First-principles data

MACE-MPA-0 (machine-learned potential) run on Co₂MoVP₄ in P6̄m2, hexagonal, +1.5% uniaxial deformation along [0001] finished: volume = 12.7 Å³ per atom
GGA-PBEsol run on InAuSb2 in P3m1 finished: volume = 31.0 Å³ per atom
r²SCAN run on Ca₂FeMoAs₄ in P4̄m2, tetragonal, at 6 GPa finished: volume = 18.8 Å³ per atom
GGA-PBEsol run on Zn₃SSe₂ in Imm2, orthorhombic finished: volume = 21.3 Å³ per atom
rev-vdW-DF2 run on BiScSb₂Te₆ in R3m, rhombohedral finished: volume = 32.5 Å³ per atom
LDA run on MgSc2C2 in P-6m2 finished: volume = 14.9 Å³ per atom
r²SCAN run on Nb₂WTiO₈ in Pm, monoclinic, -0.8% isotropic strain within the (001) plane finished: volume = 11.2 Å³ per atom
GGA-PBE run on SrCu₂Ge₂ in I4/mmm, tetragonal finished: volume = 19.0 Å³ per atom
PET-OMat-S (machine-learned potential) run on CuSnO₃ (copper metastannate) in R32, rhombohedral, at 5 GPa finished: volume = 11.4 Å³ per atom
GGA-PBE run on CsBe₂BO₃F₂ in R32, rhombohedral finished: volume = 14.2 Å³ per atom [lab value: volume 13.58 Å³/atom (293 K, diffraction)]
PBE+D3(BJ) run on zinc blende gallium(III) antimonide in F4̄3m, cubic finished: volume = 28.8 Å³ per atom
GFN1-xTB (tight binding) run on Mo4S6SeTe in Pm (remark: doubtful: it relaxed to a cell whose proportions differ from the given one's by over 8%) finished: volume = 18.3 Å³ per atom
GGA-PBEsol run on Cs₆AuCuO₂ in P6̄m2, hexagonal, +1% isotropic strain within the (0001) plane finished: volume = 36.7 Å³ per atom
r²SCAN run on Ti₅SnC₆ in C2/m, monoclinic finished: volume = 10.7 Å³ per atom
PET-OMat-S (machine-learned potential) run on CoF (cobalt(I) fluoride) in Fm3̄m, cubic, at 10 GPa finished: volume = 10.7 Å³ per atom
SevenNet-0 (machine-learned potential) run on Au₄InSb in F4̄3m, cubic, at 2 GPa finished: volume = 20.9 Å³ per atom